orthorhombic VNb2CN2 (Amm2, orthorhombic) (at the lattice parameters of TaNb2CN2) was studied in r2SCAN, where its density of states within about 0.2 eV of the Fermi energy equals 0.564 states/eV per atom, its polarization-averaged intraband plasma energy equals 3.362 eV and its ρ0λ averaged over transport directions equals 13.17 10⁻¹⁶ Ω m².

Within HSE06, tetragonal MgZnSSe (P-4m2, tetragonal) is found to have a theoretical minimum vertical band gap of 3.220 eV.

Within HSE06, monoclinic AlB3PAs3 (Pm, monoclinic) is found to have an average volume per atom of 15 Å³ per atom.

ScNbO4 (Cmc21) (+2.4% biaxial strain in the (001) plane, other dimensions held) was studied in HSE06, where its mean nearest-neighbor separation equals 1.935 Å and its maximum first-shell O–neighbour separation r_max equals 2.307 Å.

Within PBEsol, rhombohedral Ba2AgP (R-3m, rhombohedral) is found to have an average volume per atom of 37 Å³ per atom.

Within PBEsol, orthorhombic Zn2Cd3SSe4 (Imm2, orthorhombic) ((001) biaxial strain, ε = +0.75%) (remark: without LO-TO splitting) is found to have a highest-frequency Γ mode without LO–TO splitting of 283 cm^-1.

Within r2SCAN, tetragonal HfZrGe2O8 (I-4, tetragonal) is found to have a theoretical band gap Eg of 4.7 eV.

Within PBEsol, TaHfW3 (I4mm) (on the lattice of TaNbW3) is found to have an e-ph resistivity at room temperature (I ∥ ab) of 7.455 μΩ·cm, a c-axis resistivity due to electron-phonon scattering at room temperature of 12.40 μΩ·cm, a λep of 0.422 and a mean free path of electrons at room temperature of 9.023 nm.

monoclinic Ba2Sn3O8 (C2/m, monoclinic) ((001) biaxial strain, ε = +1.5%) was studied in vdW-DF3-opt1, where its E(ε) − E(0) equals 2.540 meV atom⁻¹ and its ⟨σ∥⟩ (tension positive) equals 1.763 GPa.

trigonal YScAlN3 (P3m1, trigonal) (uniaxial strain ε = -1.6% along [1-100]) was studied in r2SCAN, where its E(ε) − E(0) equals 2.794 meV atom⁻¹ and its stress along the uniaxial loading direction (positive for tension) equals -4.845 GPa.

orthorhombic Nb2Ru5Ir (Amm2, orthorhombic) was studied in PET-MAD-S 1.6 (machine-learned potential), where its average volume per atom equals 15 Å³ per atom.

cubic MgZnSi (F-43m, cubic) was studied in LDA, where its average volume per atom equals 18 Å³ per atom.

Within LDA (VWN), tetragonal BaCu2O2 (I41/amd, tetragonal) (external pressure of 9 GPa) is found to have a theoretical band gap Eg of 1.4 eV.

Within r2SCAN, monoclinic ordered AlP0.625Sb0.375 (Pm, monoclinic) ((010) biaxial strain, ε = +0.75%) is found to have a lowest q = 0 optical phonon frequency ν_opt (minus sign if imaginary) of 50.63 cm^-1.

rhombohedral vanadium(III) sulfide (V2S3) (R-3c, rhombohedral) (external pressure of 6 GPa) was studied in r2SCAN, where its density of states within about 0.2 eV of the Fermi energy equals 0.496 states/eV per atom.

tetragonal LiCo2P2 (I4/mmm, tetragonal) was studied in SevenNet-l3i5 (machine-learned potential), where its single-crystal elastic constant C44 equals 44.03 GPa, its isotropic Poisson ratio (VRH) equals 0.310, its aggregate compressional wave velocity VP equals 6.334 km/s, its aggregate shear-wave velocity VS equals 3.321 km/s and its θD^el equals 479.4 K.

trigonal Si5C (P3m1, trigonal) was studied in HSE06, where its average volume per atom equals 17 Å³ per atom.

Within r2SCAN, CdB2O4 (Cccm) (-0.8% uniaxial strain along [100]) is found to have a unit-cell parameter a of 4.002 Å, a cell parameter along the b axis of 8.071 Å, a c-axis lattice parameter of 8.085 Å, a ρ_calc of 5.036 g/cm3, a mean nearest-neighbor separation of 1.602 Å and a minimum distance from B to its nearest neighbors of 1.459 Å.

cubic ScRhNiCd (F-43m, cubic) was studied in r2SCAN, where its density of states within about 0.2 eV of the Fermi energy equals 0.573 states/eV per atom and its Fermi velocity averaged over the Fermi surface equals 3.576 10⁵ m/s.

tetragonal AgAuSn4 (P4/mmm, tetragonal) was studied in GAM, where its average volume per atom equals 28 Å³ per atom.

tetragonal BeGaAlSe4 (I-4, tetragonal) ((001) biaxial strain, ε = +0.8%) was studied in PBEsol, where its lowest q = 0 optical phonon frequency ν_opt (minus sign if imaginary) equals 90.94 cm^-1.

Within PBEsol, RbBr2 (I4/mmm) is found to have an average volume per atom of 39 Å³ per atom.

Within PBEsol, rhombohedral HfZr3Mo6Cr2 (R3m, rhombohedral) is found to have an average volume per atom of 17 Å³ per atom.

tetragonal CaCo2Si2 (I4/mmm, tetragonal) (uniaxial strain ε = +1% along [110]) was studied in MACE-MPA-0 (machine-learned potential), where its average volume per atom equals 15 Å³ per atom.

triclinic ordered BaAs0.25P2.75 (P1, triclinic) was studied in PBEsol (remark: without LO-TO splitting), where its highest-frequency Γ mode without LO–TO splitting equals 457 cm^-1.

triclinic CuC2NH2I (P-1, triclinic) was studied in PBEsol+D3 (remark: doubtful), where its hole effective mass mh* harmonically averaged over directions equals 1.115 m₀.

Within r2SCAN, GaAlN2 (R3m) (at 6 GPa) is found to have a unit-cell parameter a of 3.108 Å, a c-axis lattice parameter of 15.23 Å, a ρ_calc of 4.876 g/cm3, a mean nearest-neighbor separation of 1.885 Å, a minimum distance from Al to its nearest neighbors of 1.865 Å and a maximum first-shell Al–neighbour separation r_max of 1.888 Å.

Within PBEsol, tetragonal Ti4Zn (I4/mmm, tetragonal) ((100) biaxial strain, ε = +1.2%) is found to have an average volume per atom of 16 Å³ per atom.

Within r2SCAN, rhombohedral KBrCl2 (R-3m, rhombohedral) (applied [1-100]–[0001] shear of +1.5%) is found to have an E(ε) − E(0) of -0.010 meV atom⁻¹ and a tangential stress of -0.006 GPa.

tetragonal CuZn2AlSe4 (I-42m, tetragonal) was studied in PBEsol, where its electron effective mass equals 0.10 m₀.

tetragonal RaAuSF (P4/nmm, tetragonal) was studied in LDA, where its theoretical band gap Eg equals 0.3 eV.

rhombohedral lithium niobate (R3c, rhombohedral) (applied [0001]–[1-100] shear of +3.6%) was studied in PBEsol (remark: without LO-TO splitting), where its highest-frequency Γ mode without LO–TO splitting equals 877 cm^-1. In experiments on unstrained LiNbO3 (R-3), the highest zone-centre phonon is 738 cm⁻¹ (powder, Raman scattering).